DFT results

formula, symmetry, expt., method, remark, result
InMn, "P4/mmm, no. 123", -, r²SCAN, -, maximum local moment m_max 3.84 Bohr magnetons; μ_0M_s 0.00 T; unsigned degree of spin polarisation at EF 0.00 %; energy gain of the FM state over the most stable alternative spin configuration -77 meV per magnetic atom
Al₂NiMn, "P4/mmm, no. 123", "Ni0.5Mn0.5Al (alloy, Pm-3m): saturation moment per atom = 0.385 μB (4 K, vibrating sample magnetometry)", r²SCAN, -, maximum local moment m_max 3.14 Bohr magnetons; μ_0M_s 0.00 T; unsigned degree of spin polarisation at EF 0.00 %; energy gain of the FM state over the most stable alternative spin configuration -28 meV per magnetic atom
TaBeN₂, "P6₃mc, no. 186", -, r²SCAN, the magnetic order is undecided, maximum local moment m_max 0.22 Bohr magnetons; μ_0M_s 0.23 T; unsigned degree of spin polarisation at EF 83 %
CaGd2ThAs4, P2/m, -, r2SCAN+rVV10, the magnetic order is undecided, maximum local moment m_max 7.03 Bohr magnetons; μ_0M_s 0.78 T; unsigned degree of spin polarisation at EF 75 %; energy gain of the FM state over the most stable alternative spin configuration 1 meV per magnetic atom
Ni2O3, R-3c, -, r2SCAN+U, -, maximum local moment m_max 1.17 Bohr magnetons; μ_0M_s 0.51 T; unsigned degree of spin polarisation at EF 100 %
Pt₃CuO₄, "Pmna, no. 53", -, r2SCAN+rVV10, -, maximum local moment m_max 0.57 Bohr magnetons; μ_0M_s 0.00 T; energy gain of the FM state over the most stable alternative spin configuration -22 meV per magnetic atom
VLiS₂, "P31m, no. 157", -, r²SCAN, the magnetic order is undecided, maximum local moment m_max 1.75 Bohr magnetons; μ_0M_s 0.37 T; energy gain of the FM state over the most stable alternative spin configuration 0.0 meV per magnetic atom
MnCrNbO6, P312, -, r²SCAN, -, maximum local moment m_max 2.43 Bohr magnetons; μ_0M_s 0.00 T; energy gain of the FM state over the most stable alternative spin configuration -15.2 meV per magnetic atom
VMo3N4, P63mc, -, r²SCAN, -, maximum local moment m_max 0.91 Bohr magnetons; μ_0M_s 0.04 T; unsigned degree of spin polarisation at EF 50 %; energy gain of the FM state over the most stable alternative spin configuration 7 meV per magnetic atom
VFe₂F₆, "P4₂/mnm, no. 136", -, r2SCAN+U, -, maximum local moment m_max 3.46 Bohr magnetons; μ_0M_s 0.00 T; energy gain of the FM state over the most stable alternative spin configuration -19 meV per magnetic atom
NiMg₁₅O₁₆, "R3̄m, no. 166", -, r2SCAN+U, the magnetic order is undecided, maximum local moment m_max 1.69 Bohr magnetons; μ_0M_s 0.08 T; energy gain of the FM state over the most stable alternative spin configuration 0.0 meV per magnetic atom
CuO, P2/m, "CuO (monoclinic tenorite, AF1 collinear AFM phase, C2/c): ordered moment = 0.68 μB (for Cu, neutron diffraction)", r2SCAN+U, -, maximum local moment m_max 0.64 Bohr magnetons; μ_0M_s 0.00 T; energy gain of the FM state over the most stable alternative spin configuration -35 meV per magnetic atom
Ti₁₈MnMg₄LiN₂₄, "Immm, no. 71", -, r²SCAN, -, maximum local moment m_max 3.81 Bohr magnetons; μ_0M_s 0.00 T; unsigned degree of spin polarisation at EF 0.00 %; energy gain of the FM state over the most stable alternative spin configuration -27 meV per magnetic atom
Co2Mn10S7, P-4m2, -, r²SCAN, -, maximum local moment m_max 4.13 Bohr magnetons; μ_0M_s 0.00 T; unsigned degree of spin polarisation at EF 0.00 %; energy gain of the FM state over the most stable alternative spin configuration -97 meV per magnetic atom
La3Ga2AlCr2O12, I41/acd, -, r²SCAN, -, maximum local moment m_max 2.45 Bohr magnetons; μ_0M_s 0.00 T; energy gain of the FM state over the most stable alternative spin configuration -1 meV per magnetic atom
Mn5Sn7, I4mm, -, r²SCAN, the magnetic order is undecided, maximum local moment m_max 3.65 Bohr magnetons; μ_0M_s 0.50 T; unsigned degree of spin polarisation at EF 17 %; energy gain of the FM state over the most stable alternative spin configuration -59 meV per magnetic atom
V2Mn5Co2Al3, I4mm, -, r²SCAN, -, maximum local moment m_max 3.34 Bohr magnetons; μ_0M_s 0.25 T; unsigned degree of spin polarisation at EF 15 %
SnNiNb₆, "Pm3̄, no. 200", -, r²SCAN, -, maximum local moment m_max 0.58 Bohr magnetons; μ_0M_s 0.18 T; unsigned degree of spin polarisation at EF 6 %
Cr₄YLa₃O₁₆, "P4̄, no. 81", -, r2SCAN+U, the magnetic order is undecided, maximum local moment m_max 0.80 Bohr magnetons; μ_0M_s 0.15 T; energy gain of the FM state over the most stable alternative spin configuration 1 meV per magnetic atom
MnGe7O16, Cmmm, -, HSE06, -, maximum local moment m_max 2.59 Bohr magnetons; μ_0M_s 0.00 T; energy gain of the FM state over the most stable alternative spin configuration -2 meV per magnetic atom
Y11Fe12C18, I-43m, -, r²SCAN, the magnetic order is undecided, maximum local moment m_max 1.51 Bohr magnetons; μ_0M_s 0.02 T; unsigned degree of spin polarisation at EF 20 %; energy gain of the FM state over the most stable alternative spin configuration -16 meV per magnetic atom
CrAlMgO₄ spinel, "Imma, no. 74", -, r2SCAN+U, -, maximum local moment m_max 2.44 Bohr magnetons; μ_0M_s 0.00 T; energy gain of the FM state over the most stable alternative spin configuration -16 meV per magnetic atom
Zn₃Fe, "Pmmn, no. 59", -, r²SCAN, -, maximum local moment m_max 2.72 Bohr magnetons; μ_0M_s 0.00 T; unsigned degree of spin polarisation at EF 0.00 %; energy gain of the FM state over the most stable alternative spin configuration -49.4 meV per magnetic atom
FeB₂, "Pmmn, no. 59", -, r²SCAN, -, maximum local moment m_max 0.46 Bohr magnetons; μ_0M_s 0.00 T; unsigned degree of spin polarisation at EF 0.00 %; energy gain of the FM state over the most stable alternative spin configuration -14 meV per magnetic atom